NaTl-type LiAl | DFT (r2SCAN) | atomic volume: 15.9 Å3/atom
zinc-blende ZnS, pressurized to 7.5 GPa | Stillinger-Weber (force field) | atomic volume: 18.6 Å3/atom [experiment: ZnS (F-43m) at ambient pressure: volume = 19.84 Å³/atom (diffraction)]
tetragonal CsO2 (I4/mmm, no. 139), biaxial ε_∥ = +1%, (110) plane | DFT-PBEsol | atomic volume: 22.6 Å3/atom [experiment: unstrained CsO2 (I4/mmm): volume = 24.55 Å³/atom (diffraction)]
ScAg2 (I4/mmm) | DFT (r2SCAN) | atomic volume: 18.5 Å3/atom
cubic antiperovskite Ca3NSb, biaxial ε_∥ = -1%, (111) plane | DFT (r2SCAN) | atomic volume: 22.6 Å3/atom [experiment: unstrained Ca3NSb (Pm-3m): volume = 22.87 Å³/atom (diffraction)]
wurtzite SiGe, biaxial ε_∥ = +3.6%, (0001) plane | GFN1-xTB (tight binding) | atomic volume: 24.5 Å3/atom
δ-TiH2 (Fm-3m) | DFT (r2SCAN) | atomic volume: 7.1 Å3/atom [experiment: volume = 7.42 Å³/atom (diffraction)]
CsCl-type CaPd (Pm-3m) | PET-OMat-S (machine-learned potential) | atomic volume: 22.2 Å3/atom